Computed values

Formula; Space group; System; Method; Result; expt.
SnHfS₃Te; P3m1, trigonal; -; DFT (LDA); N(E) within ~0.2 eV of E_F 0.313 states/eV per atom; -
V3GaC; Pm-3m; -; TPSS; "N(E) within ~0.2 eV of E_F 1.048 states/eV per atom; spin polarization near E_F 7.71 %; largest local magnetic moment (spin contribution) 0.493 Bohr magnetons"; -
fcc W; -; -; vdW-DF3-opt1; cell volume per atom 16.1 A^3/atom; W (Im-3m): volume 15.85 Å³/atom (diffraction)
HfCuGa; Pnma, orthorhombic; -; DFT-r2SCAN; N(E) within ~0.4 eV of E_F 0.569 states/eV per atom; -
rutile-type IrO₂; -; +3.38% shear strain between [100] and [001]; DFT-HSE06; "N(E) within ~0.2 eV of E_F 0.376 states/eV per atom; ΔE vs. the undeformed cell 4.664 meV atom⁻¹; shear stress 4.270 GPa"; -
In₅AlAs₃Sb₃; Amm2, orthorhombic; -; AM05; N(E) within ~0.4 eV of E_F 0.354 states/eV per atom; -
C₁₄H₁₆Cu₂N₈S₄; P1̄, triclinic; at 2 GPa; r2SCAN+rVV10; cell volume per atom 9.7 A^3/atom; C14H16Cu2N8S4 (P-1) at ambient pressure: volume 11.05 Å³/atom (100 K, diffraction)
PbTi₂HfO₆; Fm3̄m, cubic; at 8 GPa; LAK; spin polarization near E_F 62.57 %; -